Simulation summary

Measurements on BaLiF3 (Pm-3m) find a density of 5.2 g/cm³. cubic perovskite BaLiF3 was studied in DFT-PBE, where its theoretical density equals 5.09 g/cm3, its energy relative to competing phases equals 29 meV/atom and its cohesive energy (E_coh) equals 4.88 eV atom⁻¹.
Within DFT-r2SCAN, monoclinic MoKF4 (space group P21) is found to have an atomic volume of 15.8 Å³/atom.
Within PBEsol+DMFT at 600 K, paramagnetic, tetragonal MnCaSi (space group P4/nmm) (double counting: following, kelvin: 600) is found to have an Eg (DMFT, paramagnetic) of 0.0 eV, a largest long-lived local moment along one axis in paramagnetic DMFT of 4.3 μB and a largest DMFT instantaneous on-site magnetic moment (z component) of 4.37 μB.
orthorhombic RuYO3 (space group Pnma) was studied in r2SCAN+rVV10, where its net spin moment equals 0.00 μB per atom.
When YLiF4 (I41/a) is measured, the volume is 11.93 Å³/atom (diffraction). Within DFT-r2SCAN, scheelite YLiF4 is found to have an atomic volume of 11.9 Å³/atom.
Within PBEsol+DMFT at 600 K, Li2RhO3 (space group C2/m) (double counting: following, kelvin: 600) is found to have a magnetic-ion character at the poorer band edge in DMFT, set to 0 if gapless or if a wide band determines the gap of 0.0 %.
cubic RhCoMnSb (space group F-43m) was studied in DFT-r2SCAN, where its atomic volume equals 14.7 Å³/atom.
rhombohedral Co3FeTiGe2 (space group R3m) was studied in DFT-r2SCAN, where its atomic volume equals 12.8 Å³/atom.
CaCoIr2Si2 (space group Cmmm) was studied in DFT-r2SCAN, where its ΔHf equals -0.73 eV atom⁻¹.
Within DFT-PBE, ZrTa8Te (space group P4/nmm) is found to have a ΔHf of -0.10 eV atom⁻¹.
Within DFT-r2SCAN, tetragonal NiCo5Mg2C2 (space group P4/mmm) is found to have an atomic volume of 10.7 Å³/atom.
As measured, InNaSe2 (R-3m) has a volume of 23.79 Å³/atom (diffraction). rhombohedral InNaSe2 (space group R-3m) was studied in DFT-PBE, where its atomic volume equals 24.9 Å³/atom.
In the lab, Ca3N2 (cubic, Ia-3) shows a density of 2.64 g/cm³. cubic Ca3N2 (space group F-43m) was studied in DFT-r2SCAN, where its theoretical density equals 2.60 g/cm3, its energy relative to competing phases equals 164 meV/atom and its cohesive energy (E_coh) equals 3.95 eV atom⁻¹.
Within r2SCAN+U+rVV10, tetragonal MnK2Cl4 (space group I4/mmm) is found to have a theoretical electronic band gap of 4.59 eV.
Measurements on NbNaO3 (Pbcm) find a volume of 11.92 Å³/atom (diffraction). Within DFT-r2SCAN, cubic NbNaO3 (space group Im-3) is found to have an atomic volume of 11.8 Å³/atom.
Within r2SCAN+rVV10, monoclinic ordered AsSe0.5S0.5 (space group P21) is found to have a ΔHf of -0.12 eV atom⁻¹.